Formula	Symmetry	System	Functional	Remark	Result	expt.
L12 Pt3Sc	-	-	r2SCAN	-	C44 123.2 GPa; Hill-averaged Poisson ratio 0.301; longitudinal wave speed cL in a polycrystal 4.626 km/s; transverse elastic wave velocity in the polycrystal 2.469 km/s; Debye temperature derived from elastic moduli 327.2 K	-
Cs2GeSe3	C2/m	-	PBEsol	-	orientationally averaged effective hole mass (harmonic average) 1.423 m₀	-
PbGeO2	Cm	-	rev-vdW-DF2	-	⟨d⟩ from the Pb site to its 3 NNs 2.365 angstrom	-
ordered Ga0.5Al0.5N	F-43m	-	r2SCAN	doubtful: it includes the strain energy of another functional's geometry	E_f -1.09 eV per atom	-
Ge2Bi2Te5	R3m	under biaxial strain of +0.75% in the (0001) plane	rSCAN	-	orientationally averaged effective hole mass (harmonic average) 0.543 m₀	-
ordered Zr0.5Ti0.5O2	P21	under uniaxial strain of -1.5% in the [010] direction	LDA	doubtful	average electron effective mass 1.91 m₀	-
ZrO2	Pbcn	-	PBE	-	calculated minimum direct band gap 4.235 eV	ZrO2 (monoclinic, P21/c): smallest direct gap 5.3 eV (electron energy loss spectroscopy)
rock-salt TiC	-	-	PET-OMAD-S (machine-learned potential)	without LO-TO splitting	top zone-centre optical mode 519 1/cm	-
CuNiTi2	P21/m	-	LDA	-	mean atomic volume 13.0 A^3/atom	-
Ni3Co2Si10	I4/mmm	under biaxial strain of -4.5% in the (001) plane	PBEsol	-	unit cell dimension a 3.609 angstrom; c-axis length 28.24 angstrom; volumetric mass density 5.190 g/cm^3; mean NN distance 2.269 angstrom; minimum first-shell distance around Co 2.246 angstrom; longest Co–neighbour distance in the first coordination sphere 2.297 angstrom	-
In2KCSb	P4mm	under biaxial strain of +1.5% in the (001) plane	MACE-MPA-0 (machine-learned potential)	-	mean atomic volume 29.6 A^3/atom	-
Si2CGe	P3m1	under biaxial strain of -3% in the (0001) plane	RPBE	-	density of states within about 0.4 eV of the Fermi energy 0.264 states/eV per atom	-
Al6WTi	P4/mmm	-	EAM (force field)	doubtful: it relaxed to a cell whose proportions differ from the given one's by over 8%	G_Hill 25.18 GPa; Hill-averaged Young's modulus 68.56 GPa; C11 107.7 GPa; C12 75.23 GPa; C13 69.64 GPa; C33 100.1 GPa	-
bcc Ag	-	-	PET-MAD-S 1.6 (machine-learned potential)	-	C11 75.47 GPa; C12 83.85 GPa; C44 55.18 GPa	-
Ru3YSi2	P6/mmm	-1.5% (11-20) biaxial strain, out-of-plane dimension fixed	PBEsol	-	mean NN distance 2.497 angstrom; minimum first-shell distance around Y 3.117 angstrom; longest Y–neighbour distance in the first coordination sphere 3.559 angstrom	-
TaSi2C3	Imm2	-	LDA	-	density of states within about 0.2 eV of the Fermi energy 0.372 states/eV per atom	-
PdGd	Cmcm	under uniaxial strain of -1% in the [010] direction	PBEsol	-	longest Gd–neighbour distance in the first coordination sphere 2.984 angstrom; average transverse strain 0.368 %	-
rock-salt CaS	Fm-3m	under biaxial strain of +1.5% in the (001) plane	GW (G0W0@LDA)	-	calculated band-gap energy 4.30 eV	unstrained CaS (Fm-3m): band gap 4.5 eV
tetragonal TiCaO3 perovskite	-	under uniaxial strain of +2.25% in the [100] direction	PBE	-	E_strained − E_unstrained 3.932 meV per atom; stress along the uniaxial loading direction (positive for tension) 4.935 GPa	-
AlGa2N3	P3m1	under uniaxial strain of +2.4% in the [11-20] direction	LDA	-	average electron effective mass 0.23 m₀	-
RuSrO3	C2/m	under biaxial strain of -1% in the (100) plane	PBE	-	longest Ru–neighbour distance in the first coordination sphere 2.025 angstrom; out-of-plane strain normal to (100) 1.695 %	-
A15 Mo3Ge	-	-	PET-OMat-S (machine-learned potential)	-	longitudinal wave speed cL in a polycrystal 6.191 km/s; transverse elastic wave velocity in the polycrystal 3.384 km/s; Debye temperature derived from elastic moduli 453.5 K	Debye temperature 510 K (polycrystal, calorimetric, low-temperature specific heat)
ordered Zr0.75Ti0.25Se2	I-42m	-	PBE	doubtful: it includes the strain energy of another functional's geometry	E_f -1.03 eV per atom	-
ordered Sc0.5Al0.5N	P3m1	pressurized to 9 GPa	GW (G0W0@PBE)	-	calculated minimum direct band gap 4.545 eV	-
Mo3Ti3Hf2N8	Pm	-	LDA	-	density of states within about 0.4 eV of the Fermi energy 0.378 states/eV per atom	-
Zr5C2P3	R-3m	-	MACE-MPA-0 (machine-learned potential)	-	G_Hill 106.9 GPa; Hill-averaged Young's modulus 263.3 GPa; C11 298.4 GPa; C12 84.80 GPa; C13 111.3 GPa; C33 260.0 GPa	-
MoVTa2S8	Pmm2	-	r2SCAN+D3(BJ)	-	mean atomic volume 18.6 A^3/atom	-
Mo3W2Ta	Pm	under uniaxial strain of -1.5% in the [100] direction	PBE	-	density of states within about 0.2 eV of the Fermi energy 0.449 states/eV per atom	-
cubic BAs	F-43m	+1% biaxial strain in the (001) plane	LDA	-	calculated minimum direct band gap 3.205 eV	unstrained BAs (F-43m): smallest direct gap 4.12 eV (298 K, ellipsometry)
Sc2CS	R3m	in the unit cell of In2CS	PBE	-	lowest optical-branch frequency at the BZ center (negative for an imaginary mode) 81.32 1/cm	-
AlGaIn4N6	P3m1	under uniaxial strain of -1% in the [11-20] direction	GFN1-xTB (tight binding)	-	mean atomic volume 15.6 A^3/atom	-
NiAgSi2O6	C2/c	-	PBE+U	-	E_f -2.24 eV per atom	-